Calculated properties

formula  space group  system  functional  V/N [Å³/atom]  experiment
rhombohedral selenium (Se)  No. 166  under an applied pressure of 4 GPa  PET-OMat-S+D3(BJ) (machine-learned potential)  22  Se (P21/c) at ambient pressure: volume 29.81 Å³/atom (299 K, diffraction)
WPd2Cu  Fmmm  -  MACE-MPA-0 (machine-learned potential)  14  -
orthorhombic GaLaCaGe  No. 38  -  vdW-DF3-opt1  26  -
triclinic AuAgSrSiTe3Se  No. 1  -  DFT-PBEsol  29  -
ZnTi4In5  P4/mmm  -  hybrid DFT (HSE06)  19  -
orthorhombic Pt2Co2Hf3Si5  No. 25  -  DFT-PBEsol  16  -
monoclinic Ba2N6BrCl  No. 6  -  DFT (r2SCAN)  20  -
trigonal Ga6NP4As  No. 156  under an applied pressure of 5 GPa  PET-MAD-S 1.6 (machine-learned potential)  18  -